Calculated properties

[DFT (PBEsol)] BaSnZr2O6 (Pmm2, no. 25): density = 6.118 g/cm³, mean distance to the nearest neighbour = 2.152 Å, lattice constant a = 4.149 Å, lattice constant b = 8.305 Å, lattice constant c = 4.210 Å, mean distance from the Sn site to its 12 nearest neighbours = 2.940 Å
[PET-OMAD-S+D3(BJ) (machine-learned potential)] zinc-blende ZnS (F-43m), +2% biaxial strain in the (111) plane: lowest optical phonon at the zone centre (negative if imaginary) = 277.1 cm⁻¹
[PET-MAD-S 1.6 (machine-learned potential)] CaZrPd4Bi2 (R-3m, no. 166): energy of formation = -0.62 eV per atom
[MACE-MPA-0+D3(BJ) (machine-learned potential)] MgGaAlO4 (Imma, no. 74): energy of formation = -2.78 eV per atom
[AM05] Pb2SnTe4 (Ama2): calculated band gap = 0.46 eV
[DFT (PBEsol)] FeB-type MnB (Pnma), +1.5% biaxial strain in the (001) plane: volume = 8.3 Å³ per atom [experiment: unstrained MnB (Pnma): volume = 8.58 Å³/atom (diffraction)]
[DFT (PBE)] KLiS (P63/mmc): volume = 23.3 Å³ per atom
[DFT (PBE)] Eu2STe (P4/mmm, no. 123): mean Fermi velocity = 1.306 10⁵ m/s, shear modulus (Hill average) = 28.75 GPa, Young's modulus (Hill average) = 69.61 GPa, elastic constant C11 = 76.75 GPa, elastic constant C12 = 35.54 GPa, elastic constant C13 = 7.83 GPa